[DFT (r2SCAN)] Ga2InIr3 [P4/mmm], (001) facet: specific surface energy = 1.35 J/m²
[DFT (r2SCAN)] CuBa2O4 [I4/mmm]: rigidity modulus = 48 GPa, tensile modulus = 123 GPa
[the study of a defect (r²SCAN, against HSE06's band edges)] Sc3YO6 [Ia-3], Sn_Y defect: defect formation energy E_f (EF at midgap, most favorable chemical potentials) = -0.28 eV
[DFT (r2SCAN)] FeHfGe2 [Pbam]: rigidity modulus = 82 GPa, tensile modulus = 206 GPa
[DFT (r2SCAN)] Sb(TeO3)Cl [Pnma], (100) surface: r2SCAN E_ads(H2, molecular) = -0.06 eV
[DFT (r2SCAN)] Y2AlTe [R-3m]: formation energy per atom = -0.92 eV per atom
[DFT (r2SCAN)] GaBi12O20 [I23], (301) facet: specific surface energy = 0.48 J/m²
[r²SCAN+DMFT at 600 K with J = 1.05 eV and a fixed double counting, paramagnetic] Th6MnTl2 [P-62m], j: 1.05, double counting: fixed, kelvin: 600: paramagnetic DMFT band gap = 0.0 eV, maximum persistent local moment μ_loc (one Cartesian component, paramagnetic DMFT) = 1.62 μ_B, largest equal-time local moment along one axis in DMFT = 2.67 μ_B
[hybrid DFT (HSE06)] cubic Si3N4: HSE06 Fermi surface complexity factor for electrons = 2.3, effective mass m* of electrons along the axis of smallest mass from the HSE06 hybrid functional = 0.40 mₑ, largest principal electron effective mass (HSE06) = 0.40 mₑ, HSE06 minimum direct CB1–CB2 splitting near the CBM = 0.01 eV, assured electron complexity factor (HSE06) = 2.3, assured HSE06 electron DOS effective mass = 0.69 mₑ
[DFT (r2SCAN)] Al5IrSc [P4/mmm]: rigidity modulus = 74 GPa, tensile modulus = 183 GPa
[r²SCAN+U, at the ground state's structure] LaB3O6 [C2/c]: estimated energy of the trivalent cerium 5d state below the bottom of the conduction band = 0.89 eV
[DFT (r2SCAN)] CaAg2 [Imma]: ρ_calc = 6.15 g/cc, energy above the lowest-energy combination of other phases = -27 meV per atom, cohesive energy Ec = 2.89 eV per atom, total DOS at the Fermi energy = 0.35 per eV per atom
[r²SCAN+rVV10] VZnBaF7 [P21/c]: volume = 12.9 Å3/atom
[DFT (r2SCAN)] CuSc2Si2 [C2/m]: rigidity modulus = 75 GPa, tensile modulus = 184 GPa
[DFT (r2SCAN)] SiB6 [R-3m]: ρ_calc = 2.38 g/cc, energy above the lowest-energy combination of other phases = 72 meV per atom, cohesive energy Ec = 5.93 eV per atom, total DOS at the Fermi energy = 0.22 per eV per atom; vs expt.: SiB6 (Pnnm): density = 2.43 g/cm³ (theoretical density)
[DFT (r2SCAN)] D03 WTa3 [Fm-3m], P_i defect: single-atom phosphorus binding energy in the host = -0.97 eV, effective volume of one added phosphorus atom = 19.7 Å3, M_tot(host cell + one P atom) − M_tot(host cell) = 0.00 μ_B
[derived from HSE06, and from the study of doping limits (r²SCAN+rVV10, against HSE06's band edges)] Hg2Cd2ZnTe5 [I-4m2]: energy difference between the n-type and p-type doping limits = 1.33 eV
[r²SCAN, at 300 K with vibrations] orthorhombic ScGdO3: r2SCAN volume at 300 K including vibrational effects = 12.64 Å3/atom; vs expt.: volume = 12.47 Å³/atom (diffraction)
[r²SCAN+rVV10] LiMnC2O6 [P-1]: volume = 9.1 Å3/atom
[r²SCAN+rVV10] Ga2GeTe [I-42d]: particle elongation (Gibbs–Wulff construction) = 1.04, equilibrium crystal shape (ECS) flatness = 1, Wulff area fraction of the main facet family = 38 %, weighted surface energy of the Wulff shape = 0.76 J/m², energy of formation of a 5 nm nanocrystal = -0.070 eV per atom, equilibrium morphology sphericity = 0.96
[DFT (r2SCAN)] Ir3Co [Pm-3m]: bulk modulus K = 318 GPa
[DFT (r2SCAN)] CuTbOS [P4/nmm] (remark: 4f levels left out): calculated electronic band gap = 1.95 eV
[DFT (r2SCAN)] NiNdGe2 [Cmcm]: bulk modulus K = 106 GPa
[DFT (r2SCAN)] TaHfGe [I4/mmm]: weighted surface energy of the Wulff shape = 2.11 J/m², Wulff area fraction of the main facet family = 55 %, equilibrium crystal shape (ECS) flatness = 1.095, particle elongation (Gibbs–Wulff construction) = 1, equilibrium morphology sphericity = 0.93, energy of formation of a 5 nm nanocrystal = -0.321 eV per atom